Computed values

1. CuAl (P-6m2), Li dopant on a Cu site (LiCu), 1 out of 18: r2SCAN lattice constant a 2.749 Å, lattice constant c 4.068 Å, mean distance from the doped site to its 12 nearest neighbours 2.680 Å, change in volume per atom 0.456 %
2. (11-20)-oriented AlGaAsSb surface (P3m1), film thickness 6.2 Å: LDA ionization potential 5.27 eV
3. Fe2Li2PAs (P4mm): PBE lattice constant a 3.737 Å, lattice constant c 5.994 Å
4. Be3ZnO4, (010) film, about 10 Å thick (on the ordered crystal's own axes), with S for the outermost O: PBE mean distance to the nearest neighbour 1.729 Å, height between the outermost atoms 10.25 Å, distance from a replaced site to the nearest atom of the rest of the film 2.079 Å
5. Si2GeSn (P3m1), neutral Sn vacancy defect (VSn), vs. pure elements, 36 atoms/cell: PBEsol defect formation energy 2.31 eV
6. TiGeO4 (Cmmm), neutral Ge vacancy defect (VGe), 24 atoms per supercell: PBE mean outward shift of the defect site's first shell of neighbours 0.209 Å, largest shift of a host atom 0.499 Å
7. TiSiO4 (F-43m), neutral Ti interstitial (Ti_{i}), 24 atoms per supercell: LDA+U net spin moment of the cell 2 μB, largest spin moment on one atom 1.765 μB
8. (110)-oriented NaCl-type AlAs surface, film thickness 13.0 Å: PBEsol work function 4.74 eV
9. (010)-oriented AlIn2N3 surface (Imm2), film thickness 10.2 Å: PBE calculated smallest direct gap 0.806 eV
10. TaTe4 (P4/mcc): PET-OMat-S (machine-learned potential) volume 30.0 Å³ per atom [experimental value: TaTe4 (P4cc): volume 28.89 Å³/atom (diffraction)]
11. (11-20)-oriented Al2Ga3Sb5 surface (R3m), film thickness 4.4 Å: LDA calculated band gap 1.10 eV [experimental value: Al0.4Ga0.6Sb (alloy, F-43m): band gap 1.16 eV (300 K, cast ingot, p-type 8.6e17 to 2.8e18 cm-3, optical)]
12. SnTaSe4 (P2/m), isolated sheet, layer number N = 1: PBE+D3(BJ) mean distance to the nearest neighbour 2.624 Å, height between the outermost atoms 3.143 Å, lattice constant a 3.643 Å, lattice constant b 6.736 Å
13. GaIn3Se3S (P3m1), Ge dopant on an In site (GeIn) (site 1 of 3), at a (0001) biaxial strain of +3% (ordered structure's axes), site fraction 1/12: PBE+D3(BJ) lattice constant a 4.036 Å, lattice constant c 16.07 Å, mean distance from the doped site to its 4 nearest neighbours 2.622 Å, change in volume per atom -0.144 %
14. W5S6Se4 (Cm), isolated sheet, layer number N = 1: PBE+D3(BJ) ionization potential 5.38 eV
15. SrHfTe6 (Amm2): LDA+SOC calculated band gap 0.00 eV
16. Ti3HfO8 (Immm), Bi dopant on a Ti site (BiTi) (site 2 of 2), 1 out of 9: PBEsol lattice constant a 6.135 Å, lattice constant b 6.607 Å, lattice constant c 6.648 Å, mean distance from the doped site to its 6 nearest neighbours 2.189 Å, change in volume per atom 3.516 %
17. (11-20)-oriented PtSrAs surface (P63/mmc), film thickness 8.6 Å: r2SCAN (remark: doubtful: it includes the strain energy of another functional's geometry) surface energy 0.97 J/m²
18. Al4InAs4Sb (Imm2), Zn dopant on an Al site (ZnAl) (site 2 of 4), 1 out of 12: LDA substitution energy 0.79 eV
19. Ga3InSb4 (Pmm2): PBE calculated band gap 0.00 eV [experimental value: Ga0.75In0.25Sb (alloy, F-43m): band gap 0.5 eV (polycrystal, 300 K, electrical and optical)]
20. (11-20)-oriented SiGe3 surface (P3m1), H-terminated 8.0 Å slab: PBE surface energy relative to the bulk and H2 molecules 0.290 J/m²
21. (10-10)-oriented CoCdO2 surface (R-3m), film thickness 5.3 Å: PBEsol net moment 0.60 μB per atom
22. 4H-SnS2, isolated sheet, thickness of 2 layers: PBE+D3(BJ) mean distance to the nearest neighbour 2.584 Å, height between the outermost atoms 8.817 Å, mean spacing of the layers 5.852 Å
23. SnZnAs2 (P-4m2): PBE lattice constant a 4.217 Å, lattice constant c 5.903 Å
24. InAlAsBi (R3m), Ge dopant on an As site (GeAs), 1 out of 7: PBE substitution energy 1.02 eV